{"formula": "Bi₄S₄ICl₃", "sg": "Pm, no. 6", "xc": "SevenNet-0+D3(BJ) (machine-learned potential)", "shear modulus (VRH average) [GPa]": 8.27, "Young's modulus E in the Hill approximation [GPa]": 22.12, "maximum zone-centre phonon frequency ω_max of the modelled cell [cm-1]": 272.0, "enthalpy of mixing ΔH_mix from the Pnma end members BiSCl and BiSI [meV atom⁻¹]": 7.530, "Hill-averaged Poisson ratio": 0.338}
{"formula": "ZrGeO₄", "case": "(001)-oriented film, ≈11-Å-thick layer", "xc": "DFT-PBE", "ionization potential [eV]": 7.50}
{"formula": "HfTi3O8", "sg": "Immm", "xc": "DFT-PBE", "volume per atom [Å³ per atom]": 11.2}
{"formula": "hexagonal GeO₂", "case": "N-on-O substitution, dopant: N, 5.56%", "xc": "DFT-PBEsol", "total spin moment m_s of the cell [μ_B]": 1}
{"formula": "AuInSn", "sg": "R-3m", "case": "(0001) surface, 7.6 Å film", "xc": "DFT-PBEsol", "N(E) within ~0.2 eV of E_F [states/eV per atom]": 0.553}
{"formula": "Ca₄InAuN₂", "sg": "Amm2, no. 38", "xc": "r2SCAN+D4", "volume per atom [Å³ per atom]": 20.7}
{"formula": "MgO", "case": "(110) film, about 7 Å thick, with Ni for the outermost Mg", "xc": "DFT-PBEsol", "N(E) within ~0.2 eV of E_F [states/eV per atom]": 0.464, "spin polarisation near the Fermi level [%]": -96.10, "largest atomic spin magnetic moment [μ_B]": 1.482}
{"formula": "rock-salt ScN", "sg": "Fm-3m", "case": "(001) surface, 4.5 Å film", "xc": "optB88-vdW", "ionization potential [eV]": 3.33}
{"formula": "MgSn₂O₃", "sg": "P2₁/m, no. 11", "case": "(010) facet, 8.0 Å slab", "xc": "DFT-PBE", "average distance from each atom to its closest neighbor [Å]": 2.066, "film thickness measured between the outermost atomic centers [Å]": 6.101, "minimum interatomic distance [Å]": 1.944}
{"formula": "TiSi2-type TiGe₂", "case": "(100) facet, 6.2 Å slab", "xc": "MS2", "remark": "doubtful: it includes the strain energy of another functional's geometry", "specific surface energy [J m⁻²]": 1.89}
{"formula": "Ca2OsH6", "sg": "Fm-3m", "case": "(111) surface, 4.1 Å film", "xc": "DFT-PBE", "remark": "doubtful: it includes the strain energy of another functional's geometry", "specific surface energy [J m⁻²]": 0.50}
{"formula": "HfTaSe₂Te₂", "sg": "Pm, no. 6", "case": "nanosheet, 1-layer", "xc": "DFT-PBE", "remark": "doubtful", "work function Φ [eV]": 4.26}
{"formula": "FeNiZnSn", "sg": "P4mm, no. 99", "xc": "WC", "magnetization M [μB/atom]": 0.62}
{"formula": "cubic Laves phase ScNi₂", "case": "neutral Ni antisite on the Sc site, Ni-rich limit, 24-atom supercell", "xc": "DFT-r2SCAN", "defect formation energy [eV]": -0.43}
{"formula": "Pt₂Al₃", "sg": "P3̄m1, no. 164", "case": "ε_biaxial = -0.8%, strain plane (0001)", "xc": "RPBE", "N(E) within ~0.4 eV of E_F [states/eV per atom]": 0.185}
{"formula": "Ba2SnTiO6", "sg": "Fm-3m", "case": "Bi substituting for Ti, 1 in 4", "xc": "DFT-PBEsol", "a [Å]": 8.224, "doped-site bond distance d_avg, averaged over the 6 nearest neighbours [Å]": 2.130, "volume change per atom [%]": 4.018}
{"formula": "Cr", "sg": "Im-3m", "xc": "RPBE", "remark": "doubtful", "N(E) within ~0.2 eV of E_F [states/eV per atom]": 0.700, "⟨v_F⟩ [10⁵ m/s]": 5.146}
{"formula": "TaMo₃CN₃", "sg": "P3m1, no. 156", "xc": "DFT-r2SCAN", "computed energy band gap [eV]": 0.00}
{"formula": "Ca₃ZnCu₂O₆", "sg": "P2/m, no. 10", "case": "neutral Zn antisite on the Cu site, 24-atom simulation cell", "xc": "DFT-PBE", "average outward movement of the atoms coordinating the defect site [Å]": 0.029, "maximum host-atom displacement [Å]": 0.038}
{"formula": "InGaP2", "sg": "R-3m", "case": "(11-20) surface, 3.8 Å film", "xc": "DFT (LDA)", "remark": "doubtful: it includes the strain energy of another functional's geometry", "specific surface energy [J m⁻²]": 0.63}
{"formula": "CoAl₃", "sg": "P4/mmm, no. 123", "case": "Mn-on-Co substitution, 1 of 8 replaced", "xc": "DFT-PBEsol", "N(E) within ~0.4 eV of E_F [states/eV per atom]": 0.499, "spin polarisation near the Fermi level [%]": -6.29, "total spin moment m_s of the cell [μ_B]": 1.855, "largest atomic spin magnetic moment [μ_B]": 1.828}
{"formula": "Al₂GeSiO₇", "sg": "Cm, no. 8", "case": "(010) facet, 3.9 Å slab", "xc": "DFT-PBEsol", "EA [eV]": 4.53}
{"formula": "WO₂", "sg": "P2₁/c, no. 14", "measured": "formation enthalpy = -570 kJ/mol, or -1.97 eV/atom (298 K)", "xc": "DFT-PBE", "formation energy from the elements [eV atom⁻¹]": -1.60}
{"formula": "HfGeO₄", "sg": "Cmmm, no. 65", "case": "(100) facet, 13.2 Å slab", "xc": "DFT-PBE", "EA [eV]": 6.71}
{"formula": "RuNiGe₂", "sg": "P2₁, no. 4", "case": "(001) facet, 9.5 Å slab", "xc": "DFT-PBEsol", "average distance from each atom to its closest neighbor [Å]": 2.385, "film thickness measured between the outermost atomic centers [Å]": 8.912, "minimum interatomic distance [Å]": 2.346}
{"formula": "NiPdGe₂", "sg": "Pmn2₁, no. 31", "xc": "DFT-PBEsol", "N(E) within ~0.2 eV of E_F [states/eV per atom]": 0.272}
{"formula": "TeSe₂", "sg": "P1, no. 1", "xc": "DFT-PBE", "volume per atom [Å³ per atom]": 30.1}
{"formula": "WNiSi", "sg": "Amm2", "xc": "vdW-DF-cx", "N(E) within ~0.4 eV of E_F [states/eV per atom]": 0.592}
{"formula": "TiTaC₂", "sg": "R3̄m, no. 166", "case": "(112̄0) facet, 7.7 Å slab", "xc": "DFT-r2SCAN", "N(E) within ~0.2 eV of E_F [states/eV per atom]": 0.329}
{"formula": "2H-SnS₂", "case": "nanosheet, 1-layer", "measured": "bulk SnS2 (P-3m1): smallest direct gap = 2.88 eV (optical measurement)", "xc": "optB86b-vdW", "computed smallest direct gap [eV]": 1.780}
{"formula": "SnPtS₂Se₂", "sg": "P2/m, no. 10", "case": "nanosheet, layer count 2", "xc": "rev-vdW-DF2", "average distance from each atom to its closest neighbor [Å]": 2.490, "vertical height h between the lowest and highest atoms [Å]": 8.690, "average interlayer spacing [Å]": 5.547}
{"formula": "wurtzite MgS", "case": "(101̄0) facet, 10.5 Å slab", "xc": "DFT-r2SCAN", "EA [eV]": 2.73}